DFT results

Pb₄MgIn₂O₈ (P1̄) by DFT-r2SCAN → computed energy gap 1.31 eV
Ca(OH)F (P2₁/m) by PBE0 → computed energy gap 7.34 eV
Sr2InSbO6 (P21/c) by DD-r2SCANH with spin-orbit coupling → computed energy gap 4.78 eV [experimental value: optical gap 4.0 eV (roughly, leaving aside a weak absorption at lower energies, at room temperature, by diffuse reflectance, on a powder)]
Ti₃Nb₂Mo (P3m1) by DFT-r2SCAN → computed energy gap 0.00 eV
FeSbS (P2₁/c) by DFT-r2SCAN → computed energy gap 0.84 eV
Ge₂TeI₂ (P3̄m1) by vdW-DF-cx → computed energy gap 1.18 eV
elpasolite Cs₂LiLaCl₆ by G0W0 with spin-orbit coupling → computed energy gap 7.94 eV
CaB2C4 (Amm2) by DFT-r2SCAN → computed energy gap 0.15 eV
AcI₃ (P6₃/m) by DD-r2SCANH with spin-orbit coupling → computed energy gap 4.11 eV
ZnInGaSe₄ (I4̄) by evGW0 → computed energy gap 2.39 eV
In₂GaSbSe₃ (P3m1) by DFT-HSE06 → computed energy gap 0.44 eV
monoclinic K₂SnCl₆ by DFT-HSE06 → computed energy gap 4.13 eV
Pb₂SnF₆ (Pcc2) by DFT-HSE06 → computed energy gap 4.40 eV
CsRbSeO3 (P-3m1) by DFT-HSE06 → computed energy gap 5.56 eV
BaPdAs (P213) by r2SCAN+rVV10 → computed energy gap 0.00 eV
PtSi₂As₂ (P2₁) by DFT-r2SCAN → computed energy gap 0.00 eV
NaMgSbO₄ (Imma) by DFT-HSE06 → computed energy gap 4.02 eV
Mg₂NbN₃ (Cc) by DFT-HSE06 → computed energy gap 2.40 eV
Cd₂ZnTeO₆ (R3) by DFT-HSE06 → computed energy gap 2.65 eV
SiH (Pnma) by r2SCAN+D4 → computed energy gap 1.60 eV
NaLaSe2 (R-3m) by DD-r2SCANH with spin-orbit coupling → computed energy gap 3.33 eV
AgAlGeSe₄ (I4̄) by r2SCAN+rVV10 → computed energy gap 1.84 eV [experimental value: AgAlGeSe4 (phase not stated): band gap 2.02 eV]
KIn(CO₃)₂ (R3̄) by DFT-HSE06 → computed energy gap 5.36 eV
Li₄H (Pm3̄m) by DFT-r2SCAN → computed energy gap 0.00 eV